1. ordered Hg0.2Zn0.8Se0.8Te0.2 [Imm2]: r²SCAN average electron effective mass 0.09 m_e
2. AlNbO6Sr2 [I4/m]: PBEsol lowest Γ-point phonon frequency excluding acoustic modes (imaginary reported as negative) 17.98 1/cm, average ε_∞ 4.637, static refractive index n(0) averaged over directions 2.153, n_e − n_o 0.001
3. stannite Cu2S4SnZn, +0.75% uniaxial strain parallel to [100]: r²SCANh average volume per atom 19.8 Å3/atom [expt.: unstrained Cu2S4SnZn (I-4): volume 20.02 Å³/atom (293 K, diffraction)]
4. CaGePt2Ti [I-4m2]: PET-OMat-S (machine-learned potential) VRH shear modulus G 25.74 GPa, Hill Young's modulus E_H 71.54 GPa, c11 116.5 GPa, c12 97.17 GPa, c13 96.74 GPa, c33 180.2 GPa